Simulation summary

We ran DFT-r2SCAN on cubic Al3 N4 Sc1 in P-43m (on the lattice of GaAl3N4) and found that its me* is 0.68 m_e. We ran r2SCAN+D3(BJ)-ATM on wurtzite AlN (+1.2% shear strain between [0001] and [1-100]) and found that its static dielectric constant ε0 is 8.1. Experiment gives unstrained AlN (hexagonal, P63mc) a static permittivity of 9.1. When trigonal As2 Ga3 Sb1 in P3m1 is calculated with PET-MAD-S 1.6 (machine-learned potential) (remark: without LO-TO splitting), the ω_max(Γ) is 260 cm^-1. We ran DFT-r2SCAN on tetragonal Cd1 Pb1 S2 in I4/mcm (at 6 GPa) and found that its average volume per atom is 20.9 Å^3/atom. When tetragonal C1 Cr2 N2 Zr1 in I4mm is calculated with DFT-r2SCAN, the unit-cell parameter a is 3.097 Å, the c lattice constant is 13.05 Å, the theoretical density is 6.244 g/cm3, the average nearest-neighbour interatomic distance is 2.075 Å, the shortest Cr–X distance (X in the first shell) is 1.973 Å and the longest center-to-vertex distance in the Cr coordination polyhedron is 2.210 Å. We ran DFT-PBEsol on wurtzite BeO (+0.8% biaxial strain in the (10-10) plane) and found that its lowest optical-branch frequency at the BZ center (negative for an imaginary mode) is 320.2 cm^-1. When monoclinic S5 Se3 Sn4 in Cm (Cm order with 54% unlike pairs) is calculated with MACE-MPA-0 (machine-learned potential) (remark: doubtful: it includes the strain energy of another functional's geometry), the ΔEf is -0.36 eV/atom. We ran GW (G₀W₀@PBE) on TlInS2-II (+6.75% shear strain between [0001] and [11-20]) and found that its theoretical band-gap energy is 0.90 eV. When unstrained TlInS2 (C2/c) is measured, the band gap is 2.2 eV (indirect). When cubic BaTiO3 in Pm-3m (+2% uniaxial strain along [001]) is calculated with DFT-PBE, the theoretical density is 5.872 g/cm3, the average nearest-neighbour interatomic distance is 2.179 Å, the shortest O–X distance (X in the first shell) is 2.003 Å, the longest center-to-vertex distance in the O coordination polyhedron is 2.054 Å and the mean transverse normal strain is -0.504 %. When unstrained BaTiO3 (cubic, Pm-3m) is measured, the density is 6.02 g/cm³. We ran DFT-PBE on orthorhombic Al1 In1 N3 Sc1 in Imm2 and found that its theoretical direct gap Eg,dir is 2.078 eV. When monoclinic Co4 Cu2 Ni1 Pt1 in P2/m is calculated with PET-OMat-S (machine-learned potential), the ΔEf is 0.08 eV/atom. When tetragonal Ba1 Ca1 Nb2 O6 in P4/mmm (+0.75% biaxial strain in the (110) plane) is calculated with DFT-PBEsol, the average volume per atom is 13.2 Å^3/atom. We ran DFT-r2SCAN on double perovskite Ca2WCrO6 and found that its largest single-site spin moment (m_max) is 3.020 μ_B. When a sheet of In4Se3S is calculated with DFT-PBE (remark: doubtful), the electron affinity (EA) is 4.53 eV. We ran DFT-PBEsol on monoclinic Fe1 Li1 O7 P2 in P2_1 (+3% biaxial strain in the (001) plane) and found that its unit-cell parameter a is 5.006 Å, its b-axis length is 8.356 Å, its c lattice constant is 6.847 Å, its theoretical density is 2.897 g/cm3, its average nearest-neighbour interatomic distance is 1.611 Å and its shortest O–X distance (X in the first shell) is 1.518 Å. As measured, Fe1 Li1 O7 P2 (P21) has a = 4.823, b = 8.081, c = 6.942 Å (powder, diffraction, on the paper's own axes). When rhombohedral Ga1 P1 in R-3m is calculated with DFT-PBEsol, the second-order elastic constant C33 is 188.8 GPa, the second-order elastic constant C44 is 45.94 GPa, the ν_VRH is 0.225, the hardness (Vickers, empirical estimate) is 7.950 GPa, the longitudinal sound velocity vl (polycrystalline) is 5.982 km/s and the speed of sound (shear waves, polycrystal) is 3.565 km/s. Experiment gives Ga1 P1 (F-43m) a Knoop hardness of 945 kgf/mm² (300 K), a longitudinal speed of sound of 6.32 km/s (298 K) and a transverse speed of sound of 3.75 km/s. Experiment gives Ga1 P1 (zincblende, F-43m) a Poisson's ratio of 0.307. When YNbO4 in Cmmm (at 7.5 GPa) is calculated with PBE0@PBE, the theoretical band-gap energy is 5.05 eV. As measured, YNbO4 (monoclinic fergusonite, C2/c) at ambient pressure has a band gap of 4.55 eV (powder, UV-vis diffuse reflectance). We ran DFT-PBE on monoclinic Al3 As5 In2 in C2 (-1% biaxial strain in the (001) plane) and found that its me* is 0.06 m_e. We ran PET-MAD-S 1.6 (machine-learned potential) on trigonal Pb3 S1 Se1 Te1 in P3m1 and found that its average volume per atom is 30.4 Å^3/atom. We ran DFT-PBEsol on rhombohedral La1 Na1 S2 in R-3m (on the lattice of NaLuS2) and found that its me* is 0.47 m_e. We ran r2SCAN+rVV10 on trigonal C5 Ge1 Si4 Ta2 in P3m1 and found that its density of states N(E) averaged over approximately EF ± 0.4 eV is 0.255 states/eV per atom. We ran PBE+D3(BJ) on SnSSe in Cm (+1.6% biaxial strain in the (001) plane, other dimensions held) and found that its me* is 0.42 m_e. We ran MACE-MPA-0+D3(BJ) (machine-learned potential) on cubic In4 N3 P1 in P-43m and found that its bulk modulus B is 114 GPa. We ran DFT-r2SCAN on tetragonal Ru2 Ta1 Ti1 in P4/mmm and found that its density of states N(E) averaged over approximately EF ± 0.2 eV is 0.724 states/eV per atom and its avg. Fermi velocity vF is 3.138 10⁵ m/s.